Computed values

Within DFT-r2SCAN, InB<sub>2</sub>P<sub>3</sub> (P3m1) is found to have a mass per unit volume of 3.962 g/cc, a ⟨d<sub>NN</sub>⟩ of 2.051 Å, a lattice parameter a of 3.143 Å, a unit-cell edge length c of 11.24 Å and an average In-site bond length (4 nearest neighbors) of 3.025 Å.
Rb<sub>2</sub>LuScS<sub>4</sub> (P-3m1) was studied in DFT-r2SCAN, where its mass per unit volume equals 4.274 g/cc, its ⟨d<sub>NN</sub>⟩ equals 2.822 Å, its lattice parameter a equals 3.911 Å, its unit-cell edge length c equals 15.22 Å and its average Lu-site bond length (6 nearest neighbors) equals 2.694 Å.
Within DFT-PBEsol, DyYTi4Co4 (Cmmm) is found to have a mass per unit volume of 6.916 g/cc, a ⟨d<sub>NN</sub>⟩ of 2.493 Å, a lattice parameter a of 5.780 Å, a b-axis length of 9.742 Å, a unit-cell edge length c of 5.788 Å and an average distance from Y to its 16 nearest neighbors of 3.142 Å.
SnSi<sub>5</sub>P<sub>8</sub> (Pm) was studied in DFT-r2SCAN (remark: doubtful: the cells may differ in a second way, such as a distortion that only some of them made, so their differences needn't come from the stated change), where its mass per unit volume equals 2.646 g/cc, its ⟨d<sub>NN</sub>⟩ equals 2.249 Å, its lattice parameter a equals 9.852 Å, its b-axis length equals 3.610 Å, its unit-cell edge length c equals 10.19 Å and its conventional unit-cell parameter β equals 118.7 deg.
SrIrNiP<sub>2</sub> (I-4m2) was studied in DFT-PBEsol, where its mass per unit volume equals 7.677 g/cc, its ⟨d<sub>NN</sub>⟩ equals 2.481 Å, its lattice parameter a equals 3.886 Å, its unit-cell edge length c equals 11.47 Å and its average Sr-site bond length (16 nearest neighbors) equals 3.331 Å.
When Ta3Au (Pm-3n) is measured, a = 5.22 Å (diffraction). A15 Ta<sub>3</sub>Au (Pm-3n) was studied in DFT-r2SCAN, where its mass per unit volume equals 17.37 g/cc, its ⟨d<sub>NN</sub>⟩ equals 2.682 Å, its lattice parameter a equals 5.210 Å and its average Ta-site bond length (14 nearest neighbors) equals 3.028 Å.
MgCd<sub>2</sub>ZnS<sub>4</sub> (Pm) was studied in DFT-r2SCAN, where its mass per unit volume equals 3.959 g/cc, its ⟨d<sub>NN</sub>⟩ equals 2.420 Å, its lattice parameter a equals 6.598 Å, its b-axis length equals 4.025 Å, its unit-cell edge length c equals 6.991 Å and its conventional unit-cell parameter β equals 90.06 deg.
Ag<sub>2</sub>Sn<sub>3</sub> (P-3m1) was studied in DFT-r2SCAN, where its mass per unit volume equals 7.762 g/cc, its ⟨d<sub>NN</sub>⟩ equals 2.883 Å, its lattice parameter a equals 4.572 Å, its unit-cell edge length c equals 6.757 Å and its average distance from the Sn site to its first coordination shell equals 3.194 Å.
Sr<sub>2</sub>CuRuFe<sub>2</sub>Si<sub>4</sub> (C222) was studied in DFT-r2SCAN, where its mass per unit volume equals 5.335 g/cc, its ⟨d<sub>NN</sub>⟩ equals 2.545 Å, its lattice parameter a equals 5.814 Å, its b-axis length equals 10.39 Å, its unit-cell edge length c equals 5.808 Å and its average Cu-site bond length (4 nearest neighbors) equals 2.426 Å.
Ga<sub>4</sub>As<sub>3</sub>Sb (P-4m2) was studied in DFT-r2SCAN, where its mass per unit volume equals 5.364 g/cc, its ⟨d<sub>NN</sub>⟩ equals 2.490 Å, its lattice parameter a equals 4.095 Å, its unit-cell edge length c equals 11.54 Å and its average Ga-site bond length (4 nearest neighbors) equals 2.506 Å.
Cd<sub>2</sub>HgSSe<sub>2</sub> (Cmc2<sub>1</sub>) was studied in DFT-r2SCAN, where its mass per unit volume equals 6.108 g/cc, its ⟨d<sub>NN</sub>⟩ equals 2.585 Å, its lattice parameter a equals 12.87 Å, its b-axis length equals 7.426 Å, its unit-cell edge length c equals 7.004 Å and its average Cd-site bond length (4 nearest neighbors) equals 2.628 Å.
Within DFT-HSE06, Sr<sub>2</sub>LaTaO<sub>6</sub> (C2/m) is found to have a mass per unit volume of 6.489 g/cc, a ⟨d<sub>NN</sub>⟩ of 2.137 Å, a lattice parameter a of 10.19 Å, a b-axis length of 5.976 Å, a unit-cell edge length c of 5.995 Å and a conventional unit-cell parameter β of 124.1 deg.
RhB2 (Pmmn) was studied in DFT-r2SCAN, where its mass per unit volume equals 7.500 g/cc, its ⟨d<sub>NN</sub>⟩ equals 1.903 Å, its lattice parameter a equals 2.982 Å, its b-axis length equals 4.606 Å, its unit-cell edge length c equals 4.014 Å and its average Rh-site bond length (8 nearest neighbors) equals 2.203 Å.
Within DFT-r2SCAN, CGeSi<sub>6</sub> (Cm) is found to have a mass per unit volume of 2.994 g/cc, a ⟨d<sub>NN</sub>⟩ of 2.142 Å, a lattice parameter a of 12.18 Å, a b-axis length of 3.663 Å, a unit-cell edge length c of 6.391 Å and a conventional unit-cell parameter β of 99.98 deg.
LaZrNi<sub>2</sub> (Amm2) was studied in DFT-r2SCAN, where its mass per unit volume equals 7.465 g/cc, its ⟨d<sub>NN</sub>⟩ equals 2.710 Å, its lattice parameter a equals 4.269 Å, its b-axis length equals 3.471 Å, its unit-cell edge length c equals 10.43 Å and its average Zr-site bond length (7 nearest neighbors) equals 2.812 Å.
CsZnAgSe2 (Cmme) was studied in DFT-r2SCAN, where its mass per unit volume equals 5.235 g/cc, its ⟨d<sub>NN</sub>⟩ equals 2.735 Å, its lattice parameter a equals 6.180 Å, its b-axis length equals 14.24 Å, its unit-cell edge length c equals 6.690 Å and its average distance from Zn to its 4 nearest neighbors equals 2.497 Å.